Simulation summary

According to MACE-MPA-0 (machine-learned potential), BaSrCu3O5 (Amm2, #38) has a lowest zone-center optical phonon frequency (negative if imaginary) of -65.30 cm-1.
At the DFT (PBEsol) level, SrNi2Si (R-3m, #166) shows an elastic constant C13 of 31.73 GPa, an elastic constant C33 of 127.5 GPa, an elastic constant C44 of 18.09 GPa, a Drude plasma energy ħω_p averaged over directions of 5.543 eV, a basal-plane Drude plasma energy ħω_p of 6.654 eV and an unscreened plasma frequency along c of 1.900 eV.
According to DFT (PBEsol), BaRuFeSe6 (P312, #149) has a mean atomic volume of 25 Å3/atom.
According to DFT (PBEsol), ordered AlSnSe1.5S0.5 (Fmm2, #42) has a mean density of states in a window of roughly ±0.4 eV centred on E_F of 0.271 states/eV per atom, a Hill shear modulus of 17.49 GPa, a Hill-averaged Young's modulus of 45.74 GPa, a maximum zone-centre vibrational frequency of the computational cell of 436.3 cm-1, a ΔH_mix relative to AlSnS2 (I4/mcm) and AlSnSe2 (I4/mcm) of -0.641 meV atom⁻¹ and a polycrystalline Poisson's ratio ν (Hill average) of 0.308.
At the MACE-MPA-0 (machine-learned potential) level, NaSnAs (R3m, #160) shows a mean atomic volume of 27 Å3/atom.
According to DFT (r2SCAN), NbRuAs (F-43m, #216) has a direction-averaged hole mass m_h (harmonic mean) of 0.603 m_0, a Hill shear modulus of 73.56 GPa, a Hill-averaged Young's modulus of 196.4 GPa, an elastic constant C11 of 278.2 GPa and an elastic constant C12 of 158.2 GPa.
According to rMGGAC, ordered AlP0.4Sb0.6 (C2, #5) has a direction-averaged hole mass m_h (harmonic mean) of 0.404 m_0.
According to DFT (PBEsol), YSc2Ga3N6 (P-3m1, #164) has a direction-averaged hole mass m_h (harmonic mean) of 0.514 m_0.
At the B1WC level, yttrium niobate (I4_1/amd, #141) (+3% [100]/[001] shear strain) shows a computed band gap of 5.5 eV. Measurements on unstrained YNbO4 (monoclinic fergusonite, C2/c) find a band gap of 4.56 eV (powder, 300 K, diffuse reflectance).
At the HSE06+D3 level, boron triiodide (P6_3/m, #176) (at 8 gigapascals) shows a lowest zone-center optical phonon frequency (negative if imaginary) of 54.23 cm-1.
According to hybrid DFT (HSE06), HfAuPtZn (F-43m, #216) has a K_0 of 165 GPa.
According to PET-OMat-S (machine-learned potential), CaNi4O8 (R-3m, #166) (uniaxial [0001] strain of -0.5%) has a strain energy per atom of 0.097 meV atom⁻¹ and a uniaxial stress σ (positive in tension) of -0.548 GPa.
According to r2SCANh, Al2NP (P3m1, #156) (at 2.5 gigapascals) has a computed band gap of 0.5 eV.
According to DFT (r2SCAN), MgZn5Te6 (P3m1) (remark: without LO-TO splitting) has a highest-frequency Γ mode without LO–TO splitting of 289 cm-1.
According to hybrid DFT (HSE06), MgIr3 (Imm2, #44) (biaxially strained by -2.25% in the (001) plane, cell otherwise fixed) has a mean density of states in a window of roughly ±0.2 eV centred on E_F of 0.326 states/eV per atom, an average electron speed at the Fermi level of 7.643 10⁵ m/s, a strain energy per atom of 32.48 meV atom⁻¹ and an average in-plane stress (tensile positive) of -17.31 GPa.
At the HSE03 level, LaZnPO (R-3m, #166) (uniaxial [11-20] strain of -4.5%) shows a computed smallest direct gap of 1.721 eV, a strain energy per atom of 18.47 meV atom⁻¹ and a uniaxial stress σ (positive in tension) of -7.117 GPa. Experimentally, unstrained LaZnPO (P4/nmm) has a band gap of 1.5 eV (approximate).
At the N12 level, magnesium cyanamide (R-3m, #166) shows a computed band gap of 4.0 eV.
According to DFT (LDA), ScAuAg (I4mm, #107) (uniaxial [110] strain of -1%) has a mean atomic volume of 17 Å3/atom.
According to PET-OMAD-S+D3(BJ) (machine-learned potential), indium monotelluride (R-3m, #166) (under biaxial strain of -2.4% in the (0001) plane) has a strain energy per atom of 7.781 meV atom⁻¹ and an average in-plane stress (tensile positive) of -1.607 GPa.
According to hybrid DFT (HSE06), Ir5Ni (P4/mmm, #123) has an E_form of 0.0 eV/atom.
At the SevenNet-l3i5+D3(BJ) (machine-learned potential) level, ordered Rb1.5K0.5S (P-4m2, #115) shows a K_0 of 17 GPa.
According to PET-OMat-S+D3(BJ) (machine-learned potential), AuSCl (P-1) has an E_form of -0.3 eV/atom.
At the r2SCAN+D4+SOC level, Cd2ZnSeTe2 (Imm2, #44) shows an E_form of -0.6 eV/atom.
At the DFT (r2SCAN) level, h-magnesium oxide shows a lattice constant a of 3.479 Å, a c-axis length of 4.175 Å, a calculated density of 3.059 g/cm3, a ⟨d_NN⟩ of 2.009 Å and a min. NN distance for Mg of 2.009 Å. Experiment gives MgO (periclase, Fm-3m) a density of 3.583 g/cm³.